| Crystal | Symmetry | Functional | Volume [Å³ per atom] | experiment |
|---|---|---|---|---|
| Rh2O3(II)-type iron sesquioxide | Pbcn, #60 | r²SCAN | 10.0 | Fe2O3 (R-3c): volume 10.06 Å³/atom (diffraction) |